Calculated properties

- Nb2Co3Cu (space group No. 166): PET-OMat-S (machine-learned potential) enthalpy of formation -0.07 eV/atom
- ordered Hf0.5Ti1.5SiC3 (space group No. 156): rMS-RPBEl (remark: doubtful: it includes the strain energy of another functional's geometry) enthalpy of formation -0.13 eV/atom
- In3Al4AsP6 (space group No. 160): PET-OMAD-S (machine-learned potential) enthalpy of formation -0.37 eV/atom
- CsCl-type lanthanum antimonide (space group No. 221): rVV10 (remark: doubtful: it includes the strain energy of another functional's geometry) enthalpy of formation -0.99 eV/atom; vs experimental value: LaSb (Fm-3m): formation enthalpy = -261.1 kJ/mol, or -1.353 eV/atom (300 K, direct-reaction isoperibol calorimetry)
- NbW3SSe7 (space group P3m1): HSE06+D3(BJ) (remark: doubtful: it includes the strain energy of another functional's geometry) enthalpy of formation -0.73 eV/atom
- SnSTe (space group No. 156): HSE06 (remark: doubtful: it includes the strain energy of another functional's geometry) enthalpy of formation -0.17 eV/atom
- Ag2ReCl6 (space group Fm-3m): r²SCAN enthalpy of formation -0.58 eV/atom
- ZnInGaSe3Te (space group P1), P1 order with 67% unlike pairs: r²SCAN enthalpy of formation -0.67 eV/atom
- Ni8Mg (space group No. 139): SCAN+rVV10 (remark: doubtful: it includes the strain energy of another functional's geometry) enthalpy of formation -0.01 eV/atom
- Ta3V2CN4 (space group P3m1): PBEsol enthalpy of formation -1.11 eV/atom
- LuSc5Se4S4 (space group No. 2): MACE-MPA-0 (machine-learned potential) enthalpy of formation -1.86 eV/atom
- ordered BaZn3.5Cd0.5 (space group No. 115): vdW-DF-C09 (remark: doubtful: it includes the strain energy of another functional's geometry) enthalpy of formation -0.13 eV/atom